DFT results

| crystal | space group | system | method | volume [Å³/atom] | measured |
|---|---|---|---|---|---|
| Li4TeO5 | P-1 | - | r2SCAN | 9.1 | volume 9.12 Å³/atom (diffraction) |
| alpha′-Ag3In | Pm-3m | - | r2SCAN | 18.3 | volume 17.79 Å³/atom (diffraction) |
| Ir<sub>2</sub>Si<sub>3</sub> | P6<sub>3</sub>/mmc | - | r2SCAN | 15.2 | - |
| LaTaON2 | Fmmm | - | HSE06 | 13.0 | - |
| U<sub>3</sub>Co<sub>4</sub>Ge<sub>7</sub> | I4/mmm | - | r2SCAN | 16.8 | - |
| KCdP | P4/nmm | - | r2SCAN | 25.7 | - |
| La<sub>2</sub>Au<sub>5</sub>Ge<sub>3</sub> | Ibam | - | r2SCAN | 21.3 | - |
| Ta4Tc | I4/m | - | r2SCAN | 17.2 | - |
| Ca<sub>2</sub>NdNbO<sub>6</sub> | Pc | - | r2SCAN | 13.4 | - |
| ZnScGaO4 | Imma | - | HSE06 | 11.1 | - |
| Pb<sub>16</sub>O<sub>15</sub>Te | P1 | ISPIN = 1 | HSE06+D3 | 21.0 | - |
| α-Si<sub>3</sub>N<sub>4</sub> | - | - | HSE06 | 10.4 | volume 10.49 Å³/atom (diffraction) |
| MoTe<sub>6</sub>O<sub>6</sub>F<sub>30</sub> | P-1 | - | r2SCAN+D4 | 13.8 | - |
| Ba<sub>8</sub>Ca<sub>8</sub>Mo<sub>7</sub>TeF<sub>56</sub> | P1 | - | r2SCAN+U | 15.2 | - |
| Pt<sub>2</sub>Au<sub>3</sub> | R-3m | - | r2SCAN+rVV10 | 16.3 | - |
| CaCo<sub>2</sub>O<sub>4</sub> | I4<sub>1</sub>/a | - | r2SCAN+U | 11.1 | - |